As measured, Zn3As2 (Pn-3m) at ambient pressure has a volume of 19.61 Å³/atom (diffraction). Calculations on Zn3As2 (space group Pn-3m, #224) (pressure: 4 GPa) with PBE yield a volume of 19.8 Å³/atom.

With PET-MAD-S 1.6 (machine-learned potential), we obtain for AlB4N5 (space group R3m) an energy of formation of -1.17 eV/atom.